{"formula": "Cs₂Ag₂HfSe₄", "sg": "C222, no. 21", "xc": "rev-vdW-DF2", "cell volume per atom [Å3/atom]": 31.9}
{"formula": "Li₂Ga₂S₃Se", "sg": "C2, no. 5", "xc": "SevenNet-0 (machine-learned potential)", "cell volume per atom [Å3/atom]": 21.4}
{"formula": "HfZr2Co3Zn3In3", "sg": "Imm2", "case": "+1.5% biaxial strain in the (001) plane", "xc": "HSEsol", "cell volume per atom [Å3/atom]": 15.7}
{"formula": "Zr₂SSeTe₂", "sg": "P3m1, no. 156", "case": "P = 1 GPa", "xc": "LDA", "cell volume per atom [Å3/atom]": 24.4}
{"formula": "CdMg₅S₅Se", "sg": "P3m1, no. 156", "xc": "r2SCAN-L", "cell volume per atom [Å3/atom]": 23.4}
{"formula": "Ga3AlSb4", "sg": "Amm2", "case": "+2.4% uniaxial strain along [001]", "xc": "SOGGA", "cell volume per atom [Å3/atom]": 28.7}
{"formula": "CaIr₂C₂", "sg": "Fddd, no. 70", "xc": "GGA-PBEsol", "cell volume per atom [Å3/atom]": 13.8}
{"formula": "Ag₂Cu₃Al₂", "sg": "C2/m, no. 12", "case": "-1% [001] uniaxial strain", "xc": "vdW-DF", "cell volume per atom [Å3/atom]": 15.4}
{"formula": "half-Heusler ScRhTe", "xc": "SCAN+rVV10", "cell volume per atom [Å3/atom]": 20.1}
{"formula": "Cu₃Al₅", "sg": "Cmm2, no. 35", "xc": "r²SCAN", "cell volume per atom [Å3/atom]": 13.9}
{"formula": "Zr₃N₂", "sg": "R3̄m, no. 166", "xc": "HSE", "cell volume per atom [Å3/atom]": 14.4}
{"formula": "Hf₂Ir", "sg": "I4/mmm, no. 139", "xc": "HSE", "cell volume per atom [Å3/atom]": 18.7}
{"formula": "Ir₂PtNiAl₂", "sg": "P4mm, no. 99", "xc": "vdW-DF3-opt1", "cell volume per atom [Å3/atom]": 13.3}
{"formula": "Co₂NiGe₂", "sg": "R3m, no. 160", "case": "+1.6% [112̄0] uniaxial strain", "xc": "r²SCAN", "cell volume per atom [Å3/atom]": 11.8}
{"formula": "Pb₃Sn₂Se₄Te", "sg": "R3m, no. 160", "xc": "HSE", "cell volume per atom [Å3/atom]": 29.6}
{"formula": "MgCdZn₄S₆", "sg": "P3m1, no. 156", "xc": "PET-OMAD-S (machine-learned potential)", "cell volume per atom [Å3/atom]": 20.6}
{"formula": "PdTl₂Br₆", "sg": "Fm3̄m, no. 225", "xc": "GGA-PBEsol", "cell volume per atom [Å3/atom]": 28.6}
{"formula": "Ca₂Co₂BSi", "sg": "Immm, no. 71", "case": "-2% equibiaxial strain in (100)", "xc": "GGA-PBEsol", "cell volume per atom [Å3/atom]": 17.0}
{"formula": "Al5N2As3", "sg": "Imm2", "xc": "PET-OMat-S (machine-learned potential)", "cell volume per atom [Å3/atom]": 17.3}
{"formula": "TiNb₃CN₃", "sg": "Pm3̄m, no. 221", "xc": "rMS-RPBEl", "cell volume per atom [Å3/atom]": 10.6}
{"formula": "BeZn4Se3Te2", "sg": "Imm2", "xc": "MACE-MPA-0 (machine-learned potential)", "cell volume per atom [Å3/atom]": 24.7}
{"formula": "BaCaB₂O₅", "sg": "C2, no. 5", "xc": "SCAN+rVV10", "cell volume per atom [Å3/atom]": 13.1}
{"formula": "MgHgSe2", "sg": "P-4m2", "case": "+1.2% biaxial strain in the (001) plane", "xc": "r2SCAN+SOC", "cell volume per atom [Å3/atom]": 27.9}
{"formula": "W₂SnSe₅Te", "sg": "Cm, no. 8", "xc": "r2SCAN+rVV10", "cell volume per atom [Å3/atom]": 23.8}
{"formula": "Ag₂Ga₂SSe₃", "sg": "C2, no. 5", "xc": "r²SCAN", "cell volume per atom [Å3/atom]": 23.9}
{"formula": "Hf₆TeSe₃", "sg": "Amm2, no. 38", "case": "+0.5% equibiaxial strain in (001)", "xc": "rVV10", "cell volume per atom [Å3/atom]": 23.2}
{"formula": "tiemannite (mercury selenide)", "case": "-0.5% [111] uniaxial strain", "lab value": "unstrained HgSe (F-43m): volume 27.98 Å³/atom (diffraction)", "xc": "r2SCAN+rVV10", "cell volume per atom [Å3/atom]": 29.2}
{"formula": "BaZnSn", "sg": "Cmcm, no. 63", "lab value": "BaZnSn (P63/mmc): volume 31.37 Å³/atom (diffraction)", "xc": "r²SCAN", "cell volume per atom [Å3/atom]": 31.7}
{"formula": "BeCd₃Te₄", "sg": "P4̄3m, no. 215", "xc": "GGA-PBEsol", "cell volume per atom [Å3/atom]": 30.7}
{"formula": "RbCl₃", "sg": "R3̄m, no. 166", "xc": "r²SCAN", "cell volume per atom [Å3/atom]": 43.8}
{"formula": "GaAlN₂", "sg": "P4/mmm, no. 123", "case": "P = 12 GPa", "xc": "optB88-vdW", "cell volume per atom [Å3/atom]": 8.9}
{"formula": "Sn₂S₃Te", "sg": "P3̄m1, no. 164", "xc": "rVV10", "cell volume per atom [Å3/atom]": 26.2}